Computed values

| Formula | Space group | Case | experiment | Method | Remark | Computed Eg [eV] |
|---|---|---|---|---|---|---|
| SnZnSeTe | P-6m2, #187 | - | - | HSEsol | - | 0.7 |
| AlInS3 | R32, #155 | - | - | PBEsol | - | 1.5 |
| Pb4Pt | P4/nbm, #125 | biaxial ε∥ = -2.25%, (100) plane | unstrained Pb4Pt (P4/nbm): band gap 0 eV (a metal, no gap) | SCAN | - | 0.0 |
| PtHfSe4 | P2/m, #10 | - | - | HSE06 | - | 0.5 |
| CuAlAsBr | I212121 | +1.6% biaxial strain in the (001) plane | - | PBE | - | 1.1 |
| SnCdS3 | R3m, #160 | uniaxially strained by -3% along [1-100] | - | PBE+D3 | - | 0.0 |
| ZnCdMgO3 | P3m1, #156 | uniaxially strained by -1.5% along [1-100] | - | GLLB-SC | - | 2.5 |
| rutile SnO2 | P42/mnm | - | band gap 3.6 eV (tetragonal) | PBE0@PBE | - | 3.5 |
| CuCdS2 | R3m, #160 | at the lattice parameters of CdMnS2 | - | PBE | - | 0.0 |
| NaNbN2 | R-3m | - | - | HSE06@PBE | - | 2.1 |
| Al2ScYN4 | Pmm2, #25 | - | - | PBE0 | - | 2.6 |
| ZrAl4C4 | P-3m1, #164 | strained +4.5% in shear between [11-20] and [0001] | - | LDA | - | 0.0 |
| ordered In0.75Ga0.25Te0.25Se0.75 | P3m1, #156 | - | - | HSE06@PBE | - | 0.9 |
| tin selenide (SnSe) | Pnma, #62 | at the lattice parameters of SnS | unstrained SnSe (orthorhombic GeS type, Pnma): band gap 0.9 eV | rev-vdW-DF2 | doubtful | 0.0 |
| Ni5Pt6Mn | P4/mmm, #123 | biaxial ε∥ = -1%, (001) plane | - | PBE | - | 0.0 |
| AlPtMo3Nb3 | Pmm2, #25 | under uniaxial strain of -3% in the [100] direction, other dimensions fixed | - | PBE | - | 0.0 |
| Pb2SbNbO6 | Pmm2, #25 | - | - | rVV10 | - | 0.6 |
| ordered Ga1.5Al0.5O3 | Cm, #8 | - | Ga1.5Al0.5O3 (alloy, monoclinic beta, C2/m): band gap 5.15 eV (film, XPS energy loss onset) | HSE06@PBE | - | 4.5 |
| AlMgNi6C2 | P4/mmm, #123 | pressurized to 10 GPa | - | AM05 | - | 0.0 |
| Ge2As2Te5 | P-3m1, #164 | - | - | PBE0@PBE | doubtful: the k-points may have missed a band edge, or a crossing of bands | 1.0 |
| Zr4LiN4Cl4 | R-3m, #166 | biaxial ε∥ = -0.75%, (0001) plane | - | LDA | - | 0.0 |
| CdO | - | sheet | - | HSE06 | - | 0.9 |
| tetragonal copper cadmium germanium selenide | - | - | band gap 1.29 eV (α, stannite type) | r²SCAN+D3(BJ) | - | 0.1 |
| SnHfO4 | Cmmm, #65 | - | - | HSE06@PBE | - | 4.2 |
| ordered Cd0.5Zn0.5S | P3m1, #156 | pressurized to 6 GPa | - | PBE | - | 1.5 |
| In2NP | P-6m2 | - | - | optB88-vdW | - | 0.0 |
| TiSi3C4 | P3m1, #156 | - | - | TPSS | - | 1.0 |
| Rb2Cs2PBr | R-3m | - | - | PBE | - | 0.0 |
| ordered Sn0.5Ge0.5S0.5Se1.5 | P3m1, #156 | - | - | LDA+SOC | - | 0.0 |
| SnCdO2 | P4/nmm, #129 | at the lattice parameters of MgSnO2 | - | r2SCAN | - | 0.0 |
| Sc2AsPO8 | I-4m2, #119 | biaxial ε∥ = +1.5%, (001) plane | - | B3LYP | - | 6.4 |
| ordered WS1.5Se0.5 | Imm2, #44 | - | - | LAK | - | 1.1 |